DFT results

Formula, Symmetry, Case, expt., Theory, Result
MgGeZnSe3, P3m1, -, -, HSE06 hybrid DFT, theoretical smallest direct gap 1.572 eV
HfZrTi2Pd4Cu4Ga4, I-42m, at 7.5 GPa, -, r2SCAN meta-GGA, change in volume -4.200 %
N-niobia, #12, "(001)-plane biaxial strain: +2%, cell clamped out of plane", "unstrained Nb2O5 (orthorhombic T-phase, Pbam): band gap = 3.42 eV (powder, UV-vis spectroscopy)", EV93, theoretical smallest direct gap 2.377 eV
Mg5Se4Te, #160, -, -, PBEsol0, theoretical band gap 2.9 eV
Mn7Ru, #139, -, -, DFT (PBEsol), energy of formation 0.0 eV per atom
BeHgZn2Te4, #160, -, -, HSE06 hybrid DFT, mean electron mass 0.12 electron masses
Cs3CrO8, #121, -, -, r2SCAN meta-GGA, net moment 0.1 μB per atom
CdAl4As2P2S, #6, (001) plane strained biaxially by -1.5%, -, HSEsol, theoretical smallest direct gap 2.133 eV
ZnSnGePAs, #1, (001) plane strained biaxially by -2%, -, r2SCAN meta-GGA, longest distance from Sn to its first shell of neighbours 2.662 Å; strain normal to the (001) plane 1.068 %
NbW4Mo5, #123, -, -, BLYP, volume 17 Å³ per atom
CdSnCl6, #148, -, -, optB88-vdW, bulk modulus 34 GPa
theta-Al2O3, C2/m, +2.25% shear strain between [100] and [010], "unstrained Al2O3 (θ, C2/m): band gap = 7.4 eV", DD-r2SCANH, theoretical band gap 8.4 eV